Cu₂GeTe₃ in Imm2, at 2 GPa / r2SCAN / lattice constant a: 4.242 Å / lattice constant b: 12.52 Å / lattice constant c: 5.861 Å / density: 6.217 g/cm³ / mean distance to the nearest neighbour: 2.537 Å / mean distance from the Ge site to its 4 nearest neighbours: 2.637 Å [measured: Cu2GeTe3 (Imm2): a = 4.212 Å (X-ray powder diffraction, on the paper's own axes); Cu2GeTe3 (phase not stated) at ambient pressure: density = 5.92 g/cm³]
PbSi₆CGe₆ in Cm / r2SCAN / lattice constant a: 16.80 Å / lattice constant b: 3.844 Å / lattice constant c: 9.527 Å / density: 4.799 g/cm³ / mean distance to the nearest neighbour: 2.286 Å / β of the conventional cell: 112.1 °
orthorhombic MnAl₆, -2.25% uniaxial strain along [001] / r2SCAN / lattice constant a: 7.512 Å / lattice constant b: 6.455 Å / lattice constant c: 8.535 Å / density: 3.480 g/cm³ / mean distance to the nearest neighbour: 2.475 Å / shortest distance from Mn to its first shell of neighbours: 2.414 Å [measured: MnAl6 (Cmcm): a = 7.552, b = 6.498, c = 8.87 Å (on the paper's own axes); unstrained MnAl6 (Cmcm): density = 3.27 g/cm³ (single crystal, contains slight Zn, Zn0.03Mn0.96Al6)]
Pt9LiAg2 in P-3m1, -0.8% biaxial strain in the (0001) plane / r2SCAN / lattice constant a: 5.517 Å / lattice constant c: 6.882 Å / density: 18.11 g/cm³ / mean distance to the nearest neighbour: 2.741 Å / shortest distance from Pt to its first shell of neighbours: 2.726 Å / longest distance from Pt to its first shell of neighbours: 2.857 Å
Li₂SrGeSe₄ in I-42m, at 1 GPa / HSE06 / lattice constant a: 6.851 Å / lattice constant c: 8.027 Å / density: 4.320 g/cm³ / mean distance to the nearest neighbour: 2.507 Å / shortest distance from Sr to its first shell of neighbours: 3.214 Å / longest distance from Sr to its first shell of neighbours: 3.292 Å
PdCu₂Zn₂ in R-3m / r2SCAN / lattice constant a: 4.134 Å / lattice constant c: 13.11 Å / density: 9.354 g/cm³ / mean distance to the nearest neighbour: 2.524 Å
Ba3SiO in Imma / r2SCAN / lattice constant a: 7.559 Å / lattice constant b: 10.77 Å / lattice constant c: 7.570 Å / density: 4.915 g/cm³ / mean distance to the nearest neighbour: 2.832 Å
HfTa₂S₂Se₄ in P3m1, +4.5% biaxial strain in the (0001) plane / r2SCAN+D3(BJ) / lattice constant a: 3.627 Å / lattice constant c: 19.42 Å / density: 6.911 g/cm³ / mean distance to the nearest neighbour: 2.624 Å / shortest distance from S to its first shell of neighbours: 2.591 Å / longest distance from S to its first shell of neighbours: 2.591 Å
Ba₂Cu₄Sn₃Bi in P-4m2 / r2SCAN / lattice constant a: 4.706 Å / lattice constant c: 10.88 Å / density: 7.541 g/cm³ / mean distance to the nearest neighbour: 2.863 Å / shortest distance from Ba to its first shell of neighbours: 3.502 Å / longest distance from Ba to its first shell of neighbours: 3.870 Å
Sn₂ZrS₄Te₂ in P-3m1, at 2 GPa / r2SCAN+rVV10 / lattice constant a: 3.756 Å / lattice constant c: 18.09 Å / density: 5.350 g/cm³ / mean distance to the nearest neighbour: 2.656 Å / shortest distance from S to its first shell of neighbours: 2.584 Å / longest distance from S to its first shell of neighbours: 2.599 Å
α-TiAu, +0.8% uniaxial strain along [001] / r2SCAN / lattice constant a: 3.317 Å / lattice constant c: 6.139 Å / density: 12.04 g/cm³ / mean distance to the nearest neighbour: 2.722 Å / shortest distance from Au to its first shell of neighbours: 2.722 Å / longest distance from Au to its first shell of neighbours: 3.317 Å [measured: unstrained TiAu (P4/nmm): a = 3.335, c = 6.028 Å]
InGa₂ in I4/mmm, +3% biaxial strain in the (001) plane / r2SCAN / lattice constant a: 3.483 Å
eta-TiNi₃ / r2SCAN / lattice constant a: 5.056 Å / lattice constant c: 8.242 Å / density: 8.152 g/cm³ / mean distance to the nearest neighbour: 2.489 Å / shortest distance from Ni to another atom: 2.442 Å [measured: a = 5.103, c = 8.272 Å (D0_24)]
Ge₆SnSi₃C₆ in Pm, +2% biaxial strain in the (001) plane / HSE06 / lattice constant a: 5.960 Å / lattice constant b: 6.966 Å / lattice constant c: 5.901 Å / density: 5.100 g/cm³ / mean distance to the nearest neighbour: 2.026 Å / shortest distance from Si to its first shell of neighbours: 1.930 Å
Be₂PN₃ in Cmc2₁ / HSE06 / lattice constant a: 8.403 Å / lattice constant b: 4.857 Å / lattice constant c: 4.545 Å / density: 3.259 g/cm³ / mean distance to the nearest neighbour: 1.653 Å [measured: a = 8.461, b = 4.878, c = 4.569 Å (powder X-ray diffraction, on the paper's own axes)]
Ti₃Ru₂Ir in P4/mmm / r2SCAN / lattice constant a: 3.091 Å / lattice constant c: 9.170 Å / density: 10.20 g/cm³ / mean distance to the nearest neighbour: 2.656 Å
GaNbO4 in Pnc2 / r2SCAN / lattice constant a: 4.921 Å / lattice constant b: 4.661 Å / lattice constant c: 5.584 Å / density: 5.876 g/cm³ / mean distance to the nearest neighbour: 1.916 Å
W₂TiMoTe₈ in P3m1 / r2SCAN+rVV10 / lattice constant a: 3.591 Å / lattice constant c: 28.28 Å / density: 8.054 g/cm³ / mean distance to the nearest neighbour: 2.739 Å / shortest distance from Mo to its first shell of neighbours: 2.732 Å / longest distance from Mo to its first shell of neighbours: 2.733 Å
Sn₂H₂Cl₄ in P2₁/c, at 2 GPa / r2SCAN+rVV10 / lattice constant a: 7.357 Å / lattice constant b: 5.927 Å / lattice constant c: 8.272 Å / density: 3.673 g/cm³ / mean distance to the nearest neighbour: 2.018 Å / shortest distance from H to its first shell of neighbours: 1.692 Å
MoCrPt₆ in P4/mmm / PBEsol / lattice constant a: 3.894 Å / lattice constant c: 7.798 Å / density: 18.51 g/cm³ / mean distance to the nearest neighbour: 2.745 Å / shortest distance from Pt to its first shell of neighbours: 2.743 Å / longest distance from Pt to its first shell of neighbours: 2.768 Å
Cd₅Zn₂Se₇ in R3m, +1% biaxial strain in the (0001) plane / HSE06 / lattice constant a: 4.289 Å / lattice constant c: 72.77 Å / density: 5.353 g/cm³ / mean distance to the nearest neighbour: 2.583 Å / shortest distance from Se to its first shell of neighbours: 2.463 Å / longest distance from Se to its first shell of neighbours: 2.661 Å
RuPd3 in Pm-3m / r2SCAN / lattice constant a: 3.877 Å / density: 11.98 g/cm³ / mean distance to the nearest neighbour: 2.741 Å
Cs₂Hg₂Te₃ in C2/m / HSE06 / lattice constant a: 16.11 Å / lattice constant b: 4.778 Å / lattice constant c: 9.821 Å / density: 5.727 g/cm³ / mean distance to the nearest neighbour: 3.088 Å / β of the conventional cell: 126.3 °
Ga₂Al₅P₇ in R3m, +1% uniaxial strain along [11-20] / HSE06 / lattice constant a: 3.865 Å / lattice constant c: 66.14 Å / density: 2.841 g/cm³ / mean distance to the nearest neighbour: 2.366 Å / shortest distance from P to its first shell of neighbours: 2.365 Å / longest distance from P to its first shell of neighbours: 2.375 Å